Simulation summary

formula	symmetry	system	measured	method	remark	result
cubic AlN (aluminium nitride)	Fm-3m, No. 225	under uniaxial strain of -3% in the [110] direction	unstrained AlN (P63mc): volume = 10.43 Å³/atom (diffraction)	MEAM (force field)	-	V/N 8.4 Å³/atom
tetragonal Hf2MoCd	P4/mmm, No. 123	keeping the Hf2MoIn lattice	-	DFT (r2SCAN)	-	calculated VBM–CBM gap 0.00 eV
monoclinic NaIn2Br3	C2/m, No. 12	C2 atomic arrangement with 50% mixed pairs	-	DFT-PBEsol	doubtful: it relaxed to a cell whose proportions differ from the given one's by over 8%	reciprocal of the direction-averaged inverse hole effective mass 0.545 mₑ; Hill-averaged shear modulus GH 7.04 GPa; E_Hill 18.85 GPa; max. Γ phonon freq. (computed cell) 140.9 cm-1; energy relative to the ordered Immm structure 0.640 meV atom⁻¹; Poisson's ratio (Hill) 0.339
monoclinic C6H15N3O7	P21, No. 4	pressure: 1.5 GPa	-	DFT (LDA)	-	calculated VBM–CBM gap 3.65 eV
tetragonal FePt2Zn	P4/mmm, No. 123	(001) biaxial strain, ε∥ = +2.4%, ε⊥ = 0	-	PBEsol+SOC	-	net spin moment 0.87 Bohr magnetons per atom
trigonal WNb3C2N2	P3m1, No. 156	-	-	SevenNet-l3i5 (machine-learned potential)	-	C44 128.3 GPa; Poisson's ratio (Hill) 0.285; longitudinal sound velocity vl (polycrystalline) 7.052 km/s; vt (polycrystal) 3.864 km/s; Debye temperature ΘD from the average sound velocity 575.4 K
C16H6F4N2O2	P21/c	at 6 GPa	-	rVV10	-	lowest Γ-point phonon frequency excluding acoustic modes (imaginary reported as negative) 60.02 cm-1
tetragonal LaPdGeN	P4/nmm, No. 129	-	-	DFT (r2SCAN)	-	E_f -1.07 eV per atom